First-principles data

PET-MAD-S 1.6 (machine-learned potential) gives zinc-blende SiGe (F-43m) a volume of 21.4 Å^3/atom. DFT (PBEsol) gives laurionite-type HPbOBr a volume of 18.5 Å^3/atom. Experimentally, Cu3Se2 (P-421m) has a volume of 17.54 Å³/atom (diffraction). SevenNet-0 (machine-learned potential) gives Cu3Se2 (P-421m) a volume of 17.7 Å^3/atom. r2SCAN meta-GGA predicts that YScO3 (P21/m) has a volume of 12.9 Å^3/atom. r2SCAN meta-GGA gives Cd5S4Se (Imm2) a volume of 26.1 Å^3/atom. DFT (PBE) predicts that CdZnSn2O6 (R3) has a volume of 12.9 Å^3/atom. PET-MAD-S 1.6 (machine-learned potential) predicts that Pb6S3Se2Te (C2/m) has a volume of 29.3 Å^3/atom. DFT (PBE) gives WZr2TiN4 (P4/mmm) a volume of 11.0 Å^3/atom. DFT (PBEsol) gives HfZrTi2Si8 (Cm) a volume of 15.0 Å^3/atom. GFN1-xTB (tight binding) predicts that In6P4SbAs (Cm) has a volume of 27.8 Å^3/atom. DFT (PBEsol) gives ScGaO3 (R32) a volume of 10.6 Å^3/atom. PET-MAD-S 1.6 (machine-learned potential) gives Hg2Zn2S3Se (P3m1) a volume of 23.6 Å^3/atom. vdW-DF gives InGaS2 (R3m) a volume of 27.1 Å^3/atom. SevenNet-0 (machine-learned potential) gives SnSiO4 (C2) a volume of 19.4 Å^3/atom. Measurements on InP (F-43m) find a volume of 25.27 Å³/atom (diffraction). PET-OMAD-S (machine-learned potential) gives cubic indium phosphide (F-43m) a volume of 25.4 Å^3/atom. DFT (PBEsol) predicts that Mg3HgZn4S8 (R3m) has a volume of 21.2 Å^3/atom.